Calculated properties

zinc thiogallate (R3m, rhombohedral)
functional: r2SCAN meta-GGA
bulk modulus: 45 GPa

Ti5Si3C (P63/mcm)
functional: r2SCAN meta-GGA
bulk modulus: 161 GPa

VSiO₃ (Cmcm, orthorhombic)
functional: r²SCAN+U
bulk modulus: 204 GPa

Mg₄CoFe₁₀O₂₀ (C2/c, monoclinic)
functional: r²SCAN+U
bulk modulus: 182 GPa

Cr₅CoGa₂ (P4/mmm, tetragonal)
functional: r2SCAN meta-GGA
bulk modulus: 87 GPa

InWN3 (Cmme)
functional: r2SCAN meta-GGA
bulk modulus: 121 GPa

Lu₃GaC (Pm3̄m, cubic)
functional: DFT (PBEsol)
bulk modulus: 94 GPa

Ti₃Nb₂Fe₇ (P3̄m1, trigonal)
functional: r2SCAN meta-GGA
bulk modulus: 148 GPa

Cr5S6 (C2/m)
functional: r2SCAN meta-GGA
bulk modulus: 82 GPa

triphosphorus pentanitride (P2₁/c, monoclinic)
functional: r2SCAN meta-GGA
bulk modulus: 89 GPa
measured: P3N5 (Imm2): bulk modulus = 130.3 GPa (powder, high-pressure XRD)

MnFe3O2(PO4)2 (P-1)
functional: r²SCAN+U
bulk modulus: 122 GPa

TlZr₂O₂ (I4/mmm, tetragonal)
functional: r2SCAN meta-GGA
bulk modulus: 129 GPa

Cu2O (Pn-3m)
functional: r²SCAN+rVV10
bulk modulus: 132 GPa
measured: bulk modulus = 114.4 GPa (cubic cuprite-type)

Li₂CoO₃ (Fddd, orthorhombic)
functional: r²SCAN+U
bulk modulus: 133 GPa

WCo₂Pt (I4̄m2, tetragonal)
functional: r2SCAN meta-GGA
bulk modulus: 254 GPa

Re₃IrN (P6̄m2, hexagonal)
functional: r2SCAN meta-GGA
bulk modulus: 407 GPa